Computed values

| compound | symmetry | system | theory | remark | result | expt. |
|---|---|---|---|---|---|---|
| Li2RhO2F | P-3m1 | - | DFT (r2SCAN) | - | lattice parameter a 3.000 Å; c-axis length 6.969 Å; mass density 5.130 g/cm^3; ⟨d_NN⟩ 2.056 Å | - |
| Co1 Ga2 Nb1 | P4/mmm | -3% [100] uniaxial strain | HSE12s | - | calculated band gap 0.0 eV | - |
| Li1 N1 O1 Ti1 | P-6m2 | - | r2SCAN50 | - | calculated band gap 4.5 eV | - |
| Au5 Cu1 | Cmmm | - | DFT-PBEsol | - | frequency of the lowest Γ-point optical mode (negative values denote imaginary frequencies) 65.76 cm⁻¹ | - |
| Cl1 F1 O6 S2 Sc2 | Pm | - | DFT (r2SCAN) | - | lattice parameter a 4.894 Å; cell length b 6.528 Å; c-axis length 6.065 Å; mass density 2.622 g/cm^3; ⟨d_NN⟩ 1.713 Å; β angle of the conventional unit cell 95.76 ° | - |
| TiTa2C2 | Immm | - | DFT (LDA) | - | cell volume per atom 12 Å^3/atom | - |
| B20 PtAl | - | - | hybrid DFT (HSE06) | doubtful: it includes the strain energy of another functional's geometry | formation energy -1.2 eV/atom | formation enthalpy -199.9 kJ/mol (quoted from the de Boer and Pretorius compilations) |
| In1 Lu1 O8 V2 | I-4m2 | - | hybrid DFT (HSE06) | - | formation energy -2.6 eV/atom | - |
| Pb4SSe3 | Pmmm | - | hybrid DFT (HSE06) | without LO-TO splitting | highest phonon wavenumber at q = 0 (without LO–TO splitting) 180 cm⁻¹ | - |
| Ba4 Mg1 Te5 | I4/mmm | - | vdW-DF2 | - | cell volume per atom 44 Å^3/atom | - |
| CaRhSn5 | P4/mmm | - | hybrid DFT (HSE06) | without LO-TO splitting | highest phonon wavenumber at q = 0 (without LO–TO splitting) 183 cm⁻¹ | - |
| Co4 Ni5 | I4/mmm | - | EAM (force field) | - | elastic tensor component C44 113.7 GPa; Voigt-Reuss-Hill Poisson ratio ν_VRH 0.316; polycrystalline longitudinal sound velocity 5.610 km/s; transverse wave speed c_T in a polycrystalline solid 2.910 km/s; θ_D^el 435.8 K | - |
| ordered Cs0.5K0.5InPb | P4mm | - | SevenNet-0 (machine-learned potential) | - | frequency of the lowest Γ-point optical mode (negative values denote imaginary frequencies) 23.82 cm⁻¹ | - |
| Au1 Ge1 In2 Sr1 | I4mm | - | DFT (r2SCAN) | - | formation energy -0.6 eV/atom | - |
| Ba1 Cl6 Si1 | Fm-3m | - | AM05 | doubtful | directionally averaged hole effective mass (harmonic mean) 3.087 m₀ | - |
| Cd1 Pb3 S6 Sn2 | Pm | under an applied pressure of 6 GPa | DFT-PBEsol | - | maximum distance from Sn to its first-shell neighbors 2.887 Å; ΔV/V_0 -8.329 % | - |